Computed values

Crystal	Space group	System	Functional	Remark	Result	expt.
rhombohedral Cs6OI4	R-3c	-	DFT (PBEsol)	-	theoretical density 4.149 g/cc; avg. NN distance rNN 3.213 Å; cell length a 14.18 Å; c-axis lattice parameter 18.22 Å; mean radius of the first coordination shell around the iodine site 3.892 Å	-
PtCu3	Pm-3m	at 7.5 GPa	DFT (PBEsol)	-	cell volume per atom 11.9 A^3/atom	-
FeCoF4	Cmmm	-2.4% uniaxial strain along [010]	vdW-DF-C09	-	net spin moment 0.24 Bohr magnetons per atom	-
orthorhombic Li2PdO2	Immm	-	r2SCAN meta-GGA	-	lowest zone-center optical phonon frequency (negative if imaginary) 235.5 cm^-1	-
orthorhombic zinc indium selenide	Aem2	-	DFT (PBEsol)	-	first-shell Se bond distance (max.) 2.652 Å	-
trigonal MnCoNi	P3m1	-	PET-OMat-S (machine-learned potential)	-	formation energy per atom 0.05 eV per atom	-
orthorhombic La2YAl3O9	Cmmm	biaxial ε∥ = +1.2%, (001) plane	DFT (PBE)	-	computed bandgap energy 3.03 eV	-
trigonal NbSnS4	P-3m1	same cell size and shape as TiSnS4	PBE+D3(BJ)	-	avg. NN distance rNN 2.528 Å; average distance from the Nb site to its 6 nearest neighbors 2.508 Å	-
hexagonal WMoN2Br2	P-6m2	under 5 GPa	PBE+D3(BJ)	-	cell volume per atom 13.9 A^3/atom	-
corundum-type indium oxide	-	-	PBEsol+D3(BJ)	-	cell volume per atom 12.8 A^3/atom	volume = 12.61 Å³/atom (diffraction)
tetragonal ordered Hf0.25Zr0.75O2	P-4m2	-	vdW-DF-cx	doubtful: it includes the strain energy of another functional's geometry	formation energy per atom -3.70 eV per atom	-
tetragonal Sr3Ru2O5Br2	I4/mmm	biaxial ε∥ = -3%, (001) plane	PET-OMAD-S (machine-learned potential)	-	strain energy 10.42 meV/atom; average in-plane stress (tensile positive) -4.247 GPa	-
tetragonal PZT 50/50	P4mm	-	DFT (PBEsol)	-	cell volume per atom 13.5 A^3/atom	-
cubic ordered InSb0.75P0.25	P-43m	+0.75% uniaxial strain parallel to [110]	DFT-LDA	-	cell volume per atom 31.2 A^3/atom	-
TiWAl	Fmm2	-0.8% uniaxial strain along [010]	DFT (PBEsol)	-	mean density of states in a window of roughly ±0.2 eV centred on EF 0.823 states/eV per atom; strain energy 0.930 meV/atom; uniaxial stress (tension positive) -2.007 GPa	-
trigonal Bi2SbTe2S	P-3m1	-	MACE-MPA-0 (machine-learned potential)	-	formation energy per atom -0.10 eV per atom	-
Mg4As2O9	P-3	P-3 order with 67% unlike pairs	r2SCAN meta-GGA	doubtful: it includes the strain energy of another functional's geometry	formation energy per atom -2.20 eV per atom	-
monoclinic Mn5CoO8	C2/m	-	PBE+U	-	net spin moment 0.14 Bohr magnetons per atom	-
trigonal PbHgI4	P3m1	-	PBEsol+D3	-	electron band mass 0.47 m_e	-
SnCdSe2	P4/mmm	-	DFT (PBE)	-	formation energy per atom -0.45 eV per atom	-
trigonal ordered Ga0.5Al0.5P	P3m1	-	r2SCAN meta-GGA	-	cell volume per atom 20.4 A^3/atom	-
trigonal Hg2GaAlO4	P-3m1	-	MACE-MPA-0 (machine-learned potential)	-	formation energy per atom -1.60 eV per atom	-
tetragonal thulium vanadate	I41/amd	+1% uniaxial strain parallel to [110]	DFT (PBE)	-	largest local magnetic moment (spin contribution) 1.853 μB; strain energy 0.246 meV/atom; uniaxial stress (tension positive) 0.681 GPa	-
ordered Hf0.5Zr0.5Se2	-	isolated sheet, biaxial in-plane strain ε = +2%	DFT (PBE)	-	lowest zone-center optical phonon frequency (negative if imaginary) 47.93 cm^-1	-
SnSiO4	Cmmm	-3% biaxial strain in the (001) plane	DFT-LDA	-	strain energy 26.36 meV/atom; average in-plane stress (tensile positive) -15.11 GPa	-
orthorhombic AgAl	Cmmm	-	r²SCAN+D3(BJ)	-	mean density of states in a window of roughly ±0.2 eV centred on EF 0.249 states/eV per atom; avg. Fermi velocity vF 10.93 10⁵ m/s	-
tetragonal KCrAs	P4/nmm	-	DFT-LDA	doubtful: it includes the strain energy of another functional's geometry	formation energy per atom -0.20 eV per atom	-
calcite-type GaBO3	R-3c	+3% biaxial strain in the (10-10) plane, other dimensions held	mBJ	-	electron band mass 0.53 m_e	-
trigonal GaAl2B3N6	P3m1	-	DFT (PBEsol)	-	lowest zone-center optical phonon frequency (negative if imaginary) 104.0 cm^-1; ε∞ (isotropic average) 5.086; zero-frequency electronic refractive index (directional average) 2.255; optical anisotropy Δn (ne − no) 0.025	-
layered Li2MnO3	C2/m	-	mBJ	doubtful: the k-points may have missed a band edge, or a crossing of bands	electron band mass 8.15 m_e	-
monoclinic PbWO5	Pm	-	MACE-MPA-0 (machine-learned potential)	without LO-TO splitting	highest optical phonon frequency at Γ 882 cm^-1	-
monoclinic InGa3Al2P6	Pm	+1.5% uniaxial strain parallel to [010]	DFT (PBE)	doubtful	hole effective mass (harmonic mean over directions) 0.250 m_e	-